DFT results

compound, symmetry, case, functional, remark, result, observed
WSSe, P-3m1, -, rev-vdW-DF2, -, energy relative to the P3m1 order -0.058 meV/atom, -
Ga2Al3BAs6, Cm, "biaxial ε∥ = +2.4%, (010) plane", GFN1-xTB (tight binding), -, "energy relative to the unstrained cell 9.855 meV/atom; mean in-plane stress, positive in tension 3.117 GPa", -
CoNi7Si2Ge2, Pm, at p = 5 GPa, DFT (r2SCAN), -, longest distance from Ge to its first shell of neighbours 2.709 Å; change in volume -2.449 %, -
Ti3B2O, C2/m, -, TM, -, theoretical band gap 0.00 eV, -
AuSn2Bi, P21/m, -, DFT-PBEsol, -, mean distance from the Au site to its 9 nearest neighbours 3.012 Å, -
CdHgZn4O6, P3m1, -, DFT-PBEsol, -, shear modulus (Hill average) 22.84 GPa; Young's modulus (Hill average) 64.47 GPa; elastic constant C11 149.6 GPa; elastic constant C12 94.29 GPa; elastic constant C13 101.8 GPa; elastic constant C33 222.4 GPa, -
TlInAl2Po4, P4/mcc, -, DFT-PBEsol, -, volume 31.1 Å³ per atom, -
Ag2CuAl5, Cmmm, "biaxial ε∥ = -1.5%, (010) plane", DFT-PBEsol, -, volume 15.3 Å³ per atom, -
PdPt3Si4, Cm, -, hybrid DFT (HSE06), doubtful: it includes the strain energy of another functional's geometry, energy of formation -0.77 eV per atom, -
TlPrCdSe3, Cmcm, -, HISS, -, largest spin moment on one atom 1.992 μB, -
MgZr3Ir2NiZn2, Amm2, -, hybrid DFT (HSE06), -, volume 17.0 Å³ per atom, -
Pd2MnGa, Fm-3m, -, optB86b-vdW, -, volume 14.4 Å³ per atom, -
Ni4Cu3, I4/mmm, "biaxial ε∥ = +0.75%, (001) plane", hybrid DFT (HSE06), -, density of states within about 0.2 eV of the Fermi level 0.368 states/eV per atom; spin polarisation near the Fermi level -47.71 %; largest spin moment on one atom 0.931 μB, -
beta-TeO2, Pbca, -0.8% uniaxial strain along [001], r²SCAN+D3(BJ), -, volume 15.1 Å³ per atom, unstrained TeO2 (Pbca): volume = 15.36 Å³/atom (diffraction)
KSmSe2, R-3m, using the KSmTe2 cell parameters, DFT-PBEsol, -, net moment 1.25 μB per atom, -
Pt2Ni3TiAl6, Amm2, +0.75% [100] uniaxial strain, DFT-PBEsol, "doubtful: the average over energy may be far from the value at the Fermi level itself, and can even change the other way", density of states within about 0.4 eV of the Fermi level 0.474 states/eV per atom, -